Computed values

Rh₃Cr (Pm3̄m) / rVV10 / lowest optical phonon at the zone centre (negative if imaginary): 160.6 cm⁻¹
Ga₂InScN₄ (P3m1), at a pressure of 3 GPa / DFT-r2SCAN / volume: 13.0 Å³ per atom
Ga₄V₂Hf (I4/mmm) / WC (remark: doubtful: it includes the strain energy of another functional's geometry) / formation energy: -0.39 eV per atom
Al₃GaAs₂PSb (Pm), under biaxial strain of -1% in the (001) plane / DFT-PBEsol / lowest optical phonon at the zone centre (negative if imaginary): 47.35 cm⁻¹
Au2SiS3 (Cmc21) / rVV10 / volume: 23.2 Å³ per atom
IrNbMoTi (F4̄3m) / DFT-r2SCAN / resistivity at 300 K: 32.7 μΩ cm
CdPb₅Se₃Te₃ (P3m1) / PET-MAD-S 1.6 (machine-learned potential) / lowest optical phonon at the zone centre (negative if imaginary): 25.26 cm⁻¹
NiCoAg₁₀ (I4/mmm) / DFT-r2SCAN / density of states within about 0.4 eV of the Fermi level: 0.392 states/eV per atom / spin polarisation near the Fermi level: -25.62 % / largest spin moment on one atom: 1.996 μB
MgCd3STe3 (Amm2) / DFT-PBEsol / volume: 31.3 Å³ per atom
ordered Ge₀.₅Si₀.₅C (R3m), at a pressure of 10 GPa / DFT-r2SCAN / volume: 11.1 Å³ per atom
In₂TaTi₃ (P4/mmm) / MACE-MPA-0 (machine-learned potential) / volume: 18.8 Å³ per atom
Ru3CuAl2 (P3m1), on the lattice of Ag3CuAl2 / HSE12s+SOC / density of states within about 0.2 eV of the Fermi level: 0.661 states/eV per atom
Ta3Ni (Pm-3n) / AM05 / density of states within about 0.2 eV of the Fermi level: 0.989 states/eV per atom
spinel V₂MgO₄, under biaxial strain of +2% in the (001) plane / DFT-r2SCAN (remark: not the ground state) / net magnetic moment: 0.57 μB per atom
TaIrO₄ (I4₁md) / DFT-PBEsol / calculated smallest direct gap: 1.100 eV
Al₂Ru₂Ge (P3̄m1) / DFT-HSE06 / density of states within about 0.2 eV of the Fermi level: 0.406 states/eV per atom / shear modulus (Hill average): 71.93 GPa / Young's modulus (Hill average): 190.6 GPa / elastic constant C11: 289.3 GPa / elastic constant C12: 156.2 GPa / elastic constant C13: 104.3 GPa
In₂Ag₃Cu (P1) / r²SCAN+rVV10 / volume: 17.6 Å³ per atom
BeLiP (R3̄m) / PET-OMAD-S+D3(BJ) (machine-learned potential) / bulk modulus: 75 GPa
Cr₄MoSc (F4̄3m) / r²SCAN+rVV10 (remark: doubtful: it includes the strain energy of another functional's geometry) / formation energy: 0.25 eV per atom
AlIn₂BAs₄ (Amm2), +2.25% (001) biaxial strain, out-of-plane dimension fixed / DFT-r2SCAN (remark: without LO-TO splitting) / highest zone-center phonon frequency: 491 cm⁻¹
PdTi₈ (I4/mmm) / PET-MAD-S 1.6 (machine-learned potential) / formation energy: -0.09 eV per atom
W₂Ti (Fd3̄m) / DFT-r2SCAN / resistivity at 300 K: 11.4 μΩ cm
Hf2Pb (I4/mcm) / PET-OMat-S (machine-learned potential) / lowest optical phonon at the zone centre (negative if imaginary): -28.98 cm⁻¹
hexagonal zinc telluride (P6₃mc), under biaxial strain of +1.2% in the (0001) plane / DFT (LDA) / calculated band gap: 1.33 eV [experiment: ZnTe (P63mc): band gap = 2.3 eV (nanostructure, micro-photoluminescence of single nanowires at room temperature)]